First-principles data

Ni$_3$Li$_2$SbO$_8$ (R-3m, No. 166), +3% (0001) biaxial strain / GGA-PBEsol / magnetic moment: 0.21 μB per atom
Al$_2$YLaO$_6$ (R32, No. 155), +1.6% (0001) biaxial strain / MACE-MPA-0 (machine-learned potential) / volume: 11.1 Å³ per atom
In4Ga3AlN8 (Pm), +1.5% shear strain between [001] and [010] / GFN1-xTB (tight binding) / energy relative to the unstrained cell: 0.307 meV/atom / shear stress: 0.438 GPa
Cu3Pb (P-6m2), on the lattice of Cu3Ge / PBEsol+D3 / density of states within about 0.2 eV of the Fermi level: 0.288 states/eV per atom / mean Fermi velocity: 9.873 10⁵ m/s
germanium(II) sulfide (R3m, No. 160) / GGA-PBE / shear modulus (Hill average): 27.71 GPa / Young's modulus (Hill average): 67.28 GPa / elastic constant C11: 105.5 GPa / elastic constant C12: 28.57 GPa / elastic constant C13: 24.18 GPa
caesium aluminate (Fd-3m, No. 227) / TPSS (remark: doubtful) / hole mass (harmonic mean over directions): 1.683 m_e
ordered K$_{0.5}$Na$_{0.5}$GaTe$_2$ (I422, No. 97), uniaxial [110] strain of +2%, laterally clamped / GGA-PBEsol / mean distance to the nearest neighbour: 2.845 Å / shortest distance from Ga to its first shell of neighbours: 2.651 Å / longest distance from Ga to its first shell of neighbours: 2.658 Å
Ru$_2$SrPbO$_6$ (Imm2, No. 44) / r2SCAN meta-GGA / density of states within about 0.2 eV of the Fermi level: 0.276 states/eV per atom / spin polarisation near the Fermi level: -93.44 % / largest spin moment on one atom: 1.440 μB
Nb2Ru3Co3 (P-4m2), -1% uniaxial strain along [100] / GGA-PBEsol / volume: 12.9 Å³ per atom
hcp elemental ruthenium (P6$_3$/mmc, No. 194), +1% (0001) biaxial strain / GGA-PBEsol / lattice constant a: 2.719 Å / lattice constant c: 4.221 Å / density: 12.42 g/cm³ / mean distance to the nearest neighbour: 2.630 Å / shortest distance from Ru to its first shell of neighbours: 2.630 Å / longest distance from Ru to its first shell of neighbours: 2.719 Å; vs lab value: unstrained Ru (P63/mmc): a = 2.704, c = 4.282 Å (diffraction); unstrained Ru (cph, P63/mmc): density 12.45 g/cm³ (293 K)
NiPdSi$_2$ (Pmn2$_1$, No. 31) / GGA-PBE / density of states at the Fermi level: 0.297 states/eV per atom
WVHf (Imma, No. 74) / revPBE / density of states within about 0.2 eV of the Fermi level: 1.261 states/eV per atom